{"compound": "Ra3Ba", "space_group": "Pm-3m", "method": "DFT (PBE)", "V/N [Å^3/atom]": 69.6}
{"compound": "TaRe2Al", "space_group": "Fm-3m", "method": "r2SCAN meta-GGA", "V/N [Å^3/atom]": 15.2}
{"compound": "KNbB2O6", "space_group": "Pna2_1", "method": "r2SCAN+rVV10", "V/N [Å^3/atom]": 12.8}
{"compound": "Sr(OCN)2", "space_group": "Fdd2", "method": "r2SCAN meta-GGA", "V/N [Å^3/atom]": 14.7}
{"compound": "LiMgNiGe", "space_group": "F-43m", "method": "r2SCAN meta-GGA", "V/N [Å^3/atom]": 13.3}
{"compound": "CuSiSe2I", "space_group": "Pmn21", "method": "r2SCAN+D4", "V/N [Å^3/atom]": 25.6}
{"compound": "ThCoSi", "space_group": "P4/nmm", "method": "r2SCAN meta-GGA", "V/N [Å^3/atom]": 19.1}
{"compound": "ternary skutterudite Ge3Ir2S3", "space_group": "R-3", "method": "r2SCAN meta-GGA", "V/N [Å^3/atom]": 18.1}
{"compound": "NaBC4O8", "space_group": "I-42m", "method": "r2SCAN meta-GGA", "V/N [Å^3/atom]": 11.8, "observed": "NaBC4O8 (Cmcm): volume 11.74 Å³/atom (295 K, diffraction)"}
{"compound": "Ba(N3)2", "space_group": "P2_1/m", "method": "r2SCAN meta-GGA", "V/N [Å^3/atom]": 16.2}
{"compound": "Ge2TeI2", "space_group": "R-3m", "method": "r2SCAN+D4", "V/N [Å^3/atom]": 32.2}
{"compound": "ScGe2Cl6F", "space_group": "P-6m2", "method": "r2SCAN+rVV10", "V/N [Å^3/atom]": 25.2}
{"compound": "Cu2Se", "space_group": "P4_32_12", "method": "r2SCAN+rVV10", "V/N [Å^3/atom]": 15.3, "observed": "Cu2Se (F-43m): volume 16.60 Å³/atom (diffraction)"}
{"compound": "AlBiPo", "space_group": "R-3m", "method": "r2SCAN+rVV10", "V/N [Å^3/atom]": 35.1}
{"compound": "Ca2AsBr", "space_group": "R-3m", "method": "HSE06+D3", "V/N [Å^3/atom]": 26.8}
{"compound": "K2Hf(BO3)2", "space_group": "P-3m1", "method": "r2SCAN meta-GGA", "V/N [Å^3/atom]": 13.9}
{"compound": "CsSnF3", "space_group": "R3m", "method": "r2SCAN meta-GGA", "V/N [Å^3/atom]": 22.8, "observed": "CsSnF3 (P21/c): volume 22.72 Å³/atom (296 K, diffraction)"}
{"compound": "Rh2HgTe", "space_group": "P-6m2", "method": "r2SCAN+rVV10", "V/N [Å^3/atom]": 19.2}
{"compound": "SrPb", "space_group": "Cmcm", "method": "r2SCAN meta-GGA", "V/N [Å^3/atom]": 36.5, "observed": "volume 35.66 Å³/atom (diffraction)"}
{"compound": "RbSbO2", "space_group": "C2/c", "method": "r2SCAN meta-GGA", "V/N [Å^3/atom]": 21.1}
{"compound": "TiO(C2O4)", "space_group": "Imm2", "method": "r2SCAN+rVV10", "V/N [Å^3/atom]": 12.6}
{"compound": "Ti2RuC", "space_group": "P4/mmm", "method": "r2SCAN meta-GGA", "V/N [Å^3/atom]": 12.9}
{"compound": "MgGeO2F2", "space_group": "Cmmm", "method": "r2SCAN meta-GGA", "V/N [Å^3/atom]": 10.2}
{"compound": "Hf2BiH2", "space_group": "P-3m1", "method": "rev-vdW-DF2", "V/N [Å^3/atom]": 15.3}
{"compound": "Rb2AgAuBr6", "space_group": "C2/m", "method": "r2SCAN+rVV10", "V/N [Å^3/atom]": 31.9}
{"compound": "AgC4N3", "space_group": "Fdd2", "method": "r2SCAN meta-GGA", "V/N [Å^3/atom]": 16.4}
{"compound": "tetragonal PdBi2", "method": "DFT (PBE)", "V/N [Å^3/atom]": 25.5, "observed": "volume 24.46 Å³/atom (diffraction)"}
{"compound": "CuAuCl4", "space_group": "C2/c", "method": "r2SCAN+D4", "V/N [Å^3/atom]": 22.3}
{"compound": "Rh3TlInSe2", "space_group": "R-3m", "method": "r2SCAN meta-GGA", "V/N [Å^3/atom]": 19.2}
{"compound": "TiSnO3", "space_group": "P-31m", "method": "r2SCAN meta-GGA", "V/N [Å^3/atom]": 22.0}
{"compound": "Na3Dy2(BO3)3", "space_group": "C2", "method": "r2SCAN meta-GGA", "V/N [Å^3/atom]": 11.0}
{"compound": "Pt5Sn2Bi4", "space_group": "R-3m", "method": "DFT-LDA", "V/N [Å^3/atom]": 22.6}